Calculated properties

Calculations on Ga4PAsSb2 (Pmm2) (+1.5% uniaxial deformation along [010]) with B3PW91 yield a computed smallest direct gap of 1.013 eV.
With evGW0@r2SCAN, we obtain for TiSi2-type Al2Ru (-1.5% uniaxial deformation along [010]) a computed smallest direct gap of 1.593 eV.
Calculations on TlIrZrMg (F-43m) (lattice parameters set to MgZrIrAl values) with HSE06 yield a computed smallest direct gap of 1.954 eV.
With PBEsol, we obtain for CdLiP (R-3m) a computed smallest direct gap of 0.874 eV. Experimentally, CdLiP (half-Heusler, F-43m) has a band gap of 1.3 eV.
With r2SCAN50, we obtain for delafossite CuGaO2 (R-3m) (+1% biaxial strain in the (10-10) plane, other dimensions held) a computed smallest direct gap of 7.489 eV. When CuGaO2 (Pna21) is measured, the optical gap is 1.47 eV (at an unstated temperature, by diffuse reflectance, on a powder).
With HSE06, we obtain for Ga2Al2PAs3 (Pmm2) a computed smallest direct gap of 2.042 eV.
Calculations on chalcopyrite-type SnZnP2 (+3% uniaxial deformation along [110]) with HISS+SOC yield a computed smallest direct gap of 1.886 eV. In the lab, unstrained SnZnP2 (I-42d) shows a band gap of 1.45 eV (298 K).
With LAK, we obtain for CdRbClBr2 (P2_1/m) ((001)-plane biaxial strain: +0.75%) a computed smallest direct gap of 3.873 eV.
With HISS+SOC, we obtain for Mg2Zn2SSe3 (R3m) (on the lattice of Cd2Zn2SSe3) a computed smallest direct gap of 2.855 eV.
Calculations on delafossite AlAgO2 (R-3m) (at a pressure of 1.5 GPa) with HSE06 yield a computed smallest direct gap of 4.188 eV.
Calculations on half-Heusler PtHfGe ((111)-plane biaxial strain: +0.8%) with r²SCAN yield a computed smallest direct gap of 1.407 eV.
Calculations on PtSrAs2O8 (C2/m) with PBEsol yield a computed smallest direct gap of 1.708 eV.
Calculations on PdSe2Br6 (P-1) (at a pressure of 4 GPa) with HSE06+D3 yield a computed smallest direct gap of 2.069 eV.
With HSE06, we obtain for ScCsSeTe (R3m) (lattice parameters set to CsYSeTe values) a computed smallest direct gap of 2.333 eV.
With HSE06, we obtain for NaCl-type NaBr (under +2.25% shear between [110] and [001]) a computed smallest direct gap of 5.293 eV, an energy relative to the unstrained cell of 0.436 meV/atom and a shear stress of 0.231 GPa. Measurements on unstrained NaBr (Fm-3m) find an optical gap of 6.7 eV (lowest absorption peak).
Calculations on ZnSiN2 (R3m) (-1.5% biaxial strain in the (10-10) plane, other dimensions held) with ωB97X yield a computed smallest direct gap of 7.441 eV.
Calculations on Si7Ge (I-42m) with HSE06 yield a computed smallest direct gap of 1.260 eV.
With HISS, we obtain for Zn4BeS4Te (R3m) (-2.4% uniaxial deformation along [11-20]) a computed smallest direct gap of 1.371 eV, an energy relative to the unstrained cell of 3.637 meV/atom and a uniaxial stress, positive in tension of -2.433 GPa.
With r²SCAN, we obtain for ordered Ga0.75Al0.25N (R3m) (+0.8% uniaxial deformation along [11-20]) a computed smallest direct gap of 2.564 eV. Measurements on Ga0.75Al0.25N (alloy, P63mc) find a band gap of 3.95 eV (film, 106 nm, 300 K, spectroscopic ellipsometry).
With LDA, we obtain for HP3-SiS2 a computed smallest direct gap of 2.480 eV.
With DD-RSH-CAM, we obtain for scheelite-type VScO4 (I4_1/a) ((110)-plane biaxial strain: +1%) a computed smallest direct gap of 5.012 eV. As measured, unstrained VScO4 (I41/amd) has an optical gap of 3.49 eV (77 K, lowest band of the luminescence excitation spectrum).
With HISS, we obtain for RbLiMg3O4 (Cm) a computed smallest direct gap of 6.215 eV, a shear modulus (Hill average) of 51.97 GPa, a Young's modulus (Hill average) of 130.1 GPa, a Poisson's ratio (Hill average) of 0.252, a longitudinal speed of sound in a polycrystal of 6.808 km/s and a transverse speed of sound in a polycrystal of 3.920 km/s.
With GW (G0W0@HSE06), we obtain for 2H-SiC (P6_3mc) (+1.2% uniaxial deformation along [1-100]) a computed smallest direct gap of 5.360 eV. In the lab, unstrained SiC (cubic, F-43m) shows a smallest direct gap of 6.0 eV (300 K).
With MVS, we obtain for YHf2NbO8 (I-4) a computed smallest direct gap of 4.166 eV.
With TASK, we obtain for Sr2BaS3 (Immm) a computed smallest direct gap of 3.404 eV.
Calculations on Zn2CdS3 (I-4m2) (+3% biaxial (001) strain at constant perpendicular cell length) with DSH yield a computed smallest direct gap of 3.024 eV.
With GW (G0W0@PBEsol), we obtain for ZnTe (F-43m) a computed smallest direct gap of 2.142 eV. As measured, it has a band gap of 2.25 eV (sphalerite, at Γ).
Calculations on GaAlN2 (P4/nmm) with SCAN0 yield a computed smallest direct gap of 4.774 eV.
Calculations on AlLuO3 (P2_1/m) with LMBJ yield a computed smallest direct gap of 6.780 eV.
Calculations on Mg4CdZnO6 (C2/m) with PBEsol yield a computed smallest direct gap of 2.524 eV.
Calculations on ZrGeO4 (Cmmm) ((010)-plane biaxial strain: -2.25%) with HSE06 yield a computed smallest direct gap of 3.340 eV.
With r2SCAN+D3(BJ), we obtain for W2MoN6 (C222) (at a pressure of 0.5 GPa) a computed smallest direct gap of 1.183 eV.